Q: What does r2SCAN give for Rb2CaI3Cl (Immm, #71)?
A: The direction-averaged optical dielectric constant is 2.832 and the directionally averaged long-wavelength refractive index is 1.683.

Task: estimate the TM result for Pb2SnSe2Te (P-3m1, #164) (under biaxial strain of +4.5% in the (10-10) plane).
Answer: average volume per atom 30.8 Å^3/atom

Task: estimate the MACE-MPA-0 (machine-learned potential) result for Ti3Ir2NiGa3 (P-62m) (remark: without LO-TO splitting).
Answer: highest optical phonon frequency at Γ 232 cm⁻¹

Q: What does PBEsol give for Ru3ZnSi2 (P4/mmm, #123)?
A: The average volume per atom is 12.6 Å^3/atom.

Q: What does MACE-MPA-0 (machine-learned potential) give for BaSr2Tl3Sn3H3 (R3, #146)?
A: The K_0 is 28 GPa.

Task: estimate the HSE06 result for antifluorite Mg2Si (-3.6% [001] uniaxial strain, lateral dimensions fixed).
Answer: calculated E_g (direct) 2.660 eV, energy relative to the unstrained structure 11.45 meV atom⁻¹ and tension-positive uniaxial stress -4.939 GPa
When unstrained Mg2Si (antifluorite, Fm-3m) is measured, the smallest direct gap is 2.27 eV (E0 transition at k = 0, tentative assignment, electroreflectance).

Task: estimate the r2SCAN+rVV10 result for Hf2CoN (Cmcm, #63).
Answer: average volume per atom 13.7 Å^3/atom

Q: What does PBEsol give for SrSeO4 (I41/a, #88) (under biaxial strain of -2.25% in the (001) plane, other dimensions fixed)?
A: The energy relative to the unstrained structure is 8.900 meV atom⁻¹ and the average in-plane stress (σ_xx + σ_yy)/2 (tensile > 0) is -4.891 GPa.

Q: What does PBEsol give for SnSi4Ge2C (Cm, #8) (under biaxial strain of -4.5% in the (001) plane) (remark: without LO-TO splitting)?
A: The highest optical phonon frequency at Γ is 766 cm⁻¹.

Task: estimate the SOGGA11 result for Sc3FeO (Pm-3m, #221).
Answer: density of electronic states g(E) within roughly 0.2 eV on either side of the Fermi level 1.202 states/eV per atom, spin polarization near E_F 19.78 % and largest atomic spin magnetic moment 2.171 Bohr magnetons

Task: estimate the HSE06 result for CaScSeS (R3m, #160).
Answer: elastic constant C13 48.58 GPa, elastic constant C33 130.3 GPa, elastic constant C44 63.23 GPa, Hill-averaged Poisson ratio 0.221, polycrystalline longitudinal sound velocity 6.102 km s⁻¹ and transverse wave speed c_T in a polycrystalline solid 3.651 km s⁻¹

Q: What does r2SCAN give for V2Zn5Fe (C222) (remark: without LO-TO splitting)?
A: The highest optical phonon frequency at Γ is 277 cm⁻¹.

Q: What does vdW-DF3-opt2 give for K2CdSiO4 (I-4, #82)?
A: The average electron effective mass is 0.46 mₑ.

Q: What does PBEsol give for La2W4SiGe3C2 (I4mm, #107)?
A: The min. optical phonon freq. at Γ (imag. as negative) is 88.54 cm⁻¹.

Task: estimate the r2SCAN result for Ti4B3C (Cm, #8).
Answer: B–neighbour distance averaged over the 2 closest atoms 1.784 Å and C–neighbour distance averaged over the 2 closest atoms 1.736 Å

Q: What does PBEsol give for Sr2CdO3 (Imm2, #44) (under biaxial strain of +0.8% in the (001) plane)?
A: The longest Cd–neighbour distance in the first coordination sphere is 2.525 Å and the relative change in the (001) interplanar spacing is -0.599 %.

Task: estimate the EAM (force field) result for Cu3Ag3Al2 (P-62m, #189).
Answer: average volume per atom 15.6 Å^3/atom

Task: estimate the PBEsol result for MgB2GeO6 (R-3, #148) (under biaxial strain of +3% in the (11-20) plane) (remark: without LO-TO splitting).
Answer: highest optical phonon frequency at Γ 1224 cm⁻¹

Task: estimate the PBEsol result for Cd3ZnS3Te (P3m1, #156).
Answer: average volume per atom 25.4 Å^3/atom

Task: estimate the PBEsol result for SrAgCu2 (R-3m, #166).
Answer: formation energy per atom -0.04 eV per atom

Task: estimate the r2SCAN result for KNaCdTe2 (I-4m2, #119).
Answer: average volume per atom 34.0 Å^3/atom

Task: estimate the r2SCAN result for Hf3ZrCN3 (Pm-3m, #221) (under biaxial strain of +1.6% in the (110) plane).
Answer: average volume per atom 12.2 Å^3/atom

Q: What does HSEsol give for TaFePtPd (I-4m2, #119)?
A: The density of electronic states g(E) within roughly 0.2 eV on either side of the Fermi level is 0.364 states/eV per atom, the spin polarization near E_F is -25.08 % and the largest atomic spin magnetic moment is 2.868 Bohr magnetons.

Q: What does HSE06 give for RuPtO4 (Cmmm, #65) (remark: doubtful: the run may have ended in a false, metastable or unconverged electronic or spin state; without LO-TO splitting)?
A: The highest optical phonon frequency at Γ is 776 cm⁻¹.

Task: estimate the r2SCANh result for CaCdZn2S4 (Amm2, #38) (uniaxially strained by -1.5% along [100]).
Answer: calculated E_g (direct) 2.757 eV

Q: What does r2SCAN give for HfZrIn (P4/nmm, #129) (under biaxial strain of -3.6% in the (110) plane)?
A: The unit cell dimension a is 4.184 Å, the c is 7.545 Å, the ρ is 9.685 g/cm³, the mean nearest-neighbour (NN) spacing is 2.881 Å, the shortest Hf–neighbor distance in the first coordination shell is 2.870 Å and the longest Hf–neighbour distance in the first coordination sphere is 3.273 Å.

Q: What does HSEsol give for stannite Cu2CdSnSe4 (I-42m) (+4.5% uniaxial strain along [001])?
A: The calculated bandgap is 0.63 eV.
As measured, unstrained Cu2CdSnSe4 (I-42m) has a band gap of 0.98 eV.

Task: estimate the HISS result for Sn2Si2CGe3 (Pmm2, #25) (remark: without LO-TO splitting).
Answer: highest optical phonon frequency at Γ 545 cm⁻¹

Q: What does SevenNet-l3i5 (machine-learned potential) give for wurtzite-stannite MnCu2SiS4?
A: The average volume per atom is 18.6 Å^3/atom.

Q: What does r2SCAN give for TaAsSe (Pbcm)?
A: The K_0 is 128 GPa.

Task: estimate the PET-OMAD-S (machine-learned potential) result for K4Se3S (P3m1).
Answer: formation energy per atom -0.92 eV per atom

Task: estimate the PBEsol+DMFT result for BaMn2Sb2 (I4/mmm, #139) (remark: not the ground state).
Answer: maximum long-time d-shell magnetic moment in the paramagnetic phase 3.548 Bohr magnetons and max. instantaneous d moment 3.680 Bohr magnetons